Simulation summary

Crystal & Symmetry & Case & Theory & Remark & Result & measured \\
\hline
211 MAX phase vanadium aluminum carbide & - & - & PBEsol & - & enthalpy of formation -0.55 eV atom⁻¹ & formation enthalpy = -0.4879 eV/atom (298 K, from measured equilibrium temperature) \\
Ba2WInO6 & Fm-3m & - & PBEsol & - & isotropic Poisson ratio (VRH) 0.296; vL (polycrystal) 5.721 km/s; transverse elastic wave velocity in the polycrystal 3.078 km/s; Debye temperature derived from elastic moduli 424.9 K & - \\
SrZnOTe & P63mc & - & MACE-MPA-0 (machine-learned potential) & - & enthalpy of formation -1.71 eV atom⁻¹ & - \\
SrW2Se6 & C2/m & - & LDA & - & orientationally averaged effective hole mass (harmonic average) 0.562 m_e & - \\
BiFeO3 & P4mm & -1.2% uniaxial strain along [110] & r2SCAN+rVV10 & - & average transverse strain 0.424 % & - \\
Hf3MoS5Te3 & P3m1 & - & PET-OMat-S (machine-learned potential) & doubtful: it includes the strain energy of another functional's geometry & enthalpy of formation -1.03 eV atom⁻¹ & - \\
ScFeNiGe2 & I-4m2 & - & SevenNet-0 (machine-learned potential) & - & enthalpy of formation -0.54 eV atom⁻¹ & - \\
CoNi & R-3m & - & PET-OMat-S (machine-learned potential) & - & energy relative to the P4/nmm phase 10.99 meV atom⁻¹ & - \\
Sc4Co & I4/m & - & PBEsol & - & enthalpy of formation -0.14 eV atom⁻¹ & - \\
36H-silicon carbide & P3m1 & ε_[0001] = +3%, uniaxial & r2SCAN+D4 & - & me* 0.55 m_e & unstrained SiC (α, wurtzite, P63mc): electron mass = 0.6 m_e \\
VMo3S7Se & P3m1 & - & LDA & - & net magnetic moment μ 0.05 μ_B/atom & - \\
ordered CaSn0.5Ge0.5O3 & I4/m & - & HSE06 & - & onset of the high-absorption region (α ≥ 10/μm) 5.332 eV; reflectance (589 nm) 9.356 %; 589 nm refractive index 1.881; extinction coefficient k at 589 nm 0.000; 193 nm refractive index 2.096; extinction coefficient k at 193 nm 0.237 & - \\
Pb2ZrO4 & I4/mmm & on the lattice of Ba2ZrO4 & HSE06 & - & calculated electronic band gap 2.75 eV & - \\
TiMo6Cr & Cmmm & - & r2SCAN & - & average volume per atom 15.1 A^3/atom & - \\
Al5PAs2Sb2 & I-4m2 & - & PBEsol & - & transverse elastic wave velocity in the polycrystal 3.065 km/s; Debye temperature derived from elastic moduli 348.4 K & - \\
In4NSb3 & P3m1 & - & HSE06 & - & calculated electronic band gap 0.00 eV & - \\